Simulation summary

Li₈O₁₆SSe₃ (P2, monoclinic); PBEsol; theoretical bandgap energy 3.55 eV
Rb2In2PbSn (P4mm); HSE06 (remark: doubtful); average DOS within approximately ±0.2 eV of the Fermi level 0.104 states/eV per atom
Y4HfPt5 (P4/mmm); MACE-MPA-0 (machine-learned potential); G_VRH 34.42 GPa; VRH-averaged elastic modulus E 93.94 GPa; elastic stiffness constant C11 159.6 GPa; elastic stiffness constant C12 98.88 GPa; elastic stiffness constant C13 90.59 GPa; elastic stiffness constant C33 163.0 GPa
Al3B2As5 (Imm2); HSE06; enthalpy of formation -0.27 eV/atom
CoLiRbSe₂ (I4̄m2, tetragonal); PBEsol+SOC (remark: not the ground state); net spin moment 0.54 μ_B/atom
γ-Ba₄O₉Ta₂ (P6₃/m, hexagonal); WC; theoretical minimum direct band gap 4.067 eV
HfO₂ (Pa3̄, cubic), in the unit cell of PtO₂; MVS; conduction-band effective mass 0.59 mₑ
C₂₀H₁₄N₂ (P1̄, triclinic), under 3 GPa; HSE06+D3; a 5.473 Å; lattice constant b 8.262 Å; lattice parameter c 12.76 Å; theoretical density 1.644 g/cm^3; avg. NN distance r_NN 1.140 Å; shortest bond length from C to its first coordination sphere 1.078 Å [experiment: C20H14N2 (P-1): a = 5.752, b = 8.88, c = 13.167 Å (single crystal, 296 K, single-crystal X-ray diffraction, on the paper's own axes)]